Calculated properties

We ran r²SCAN+rVV10 on BeTi2N3 (space group P2/m) and found that its total magnetic moment per atom is 0.00 μ_B/atom. We ran r2SCAN on Cs6FeCrS6 (space group Cm, no. 8) and found that its theoretical bandgap energy is 0.77 eV. When AuTaCl7 (space group C2) is calculated with HSE06, the theoretical bandgap energy is 2.34 eV. We ran PBE on Co2MnSi (space group Pm-3m, no. 221) and found that its volume per atom is 11.2 Å³ per atom. Measurements on Co2MnSi (Fm-3m) find a volume of 11.09 Å³/atom (diffraction). When KPdCrF6 (space group Pmmm, no. 47) is calculated with r²SCAN+U, the total magnetic moment per atom is 0.00 μ_B/atom. We ran r²SCAN+rVV10 on Ag2BiSbSe4 (space group R-3m, no. 166) and found that its formation energy is -0.27 eV atom⁻¹. We ran r²SCAN+rVV10 on PbTeBr6 (space group R-3) and found that its theoretical bandgap energy is 1.55 eV. We ran r²SCAN+rVV10 on Li2V3F8 (space group F222) and found that its total magnetic moment per atom is 0.00 μ_B/atom. When KNi2In9 (space group P6/mmm) is calculated with r2SCAN, the density ρ is 6.88 g cm⁻³, the energy relative to the most stable decomposition products is 10 meV atom⁻¹, the energy of cohesion is 2.84 eV atom⁻¹ and the density of states at the Fermi level is 0.30 per eV per atom. When BaLaTe2 (space group P63/mmc) is calculated with PBE, the density ρ is 5.77 g cm⁻³, the energy relative to the most stable decomposition products is 49 meV atom⁻¹, the energy of cohesion is 4.39 eV atom⁻¹ and the density of states at the Fermi level is 0.60 per eV per atom. We ran r2SCAN on KCuF4 (space group C2/m, no. 12) and found that its energy relative to the most stable decomposition products is -10 meV atom⁻¹. We ran HSE06 on delafossite CuAlO2 (space group R-3m, no. 166) and found that its theoretical bandgap energy is 3.52 eV.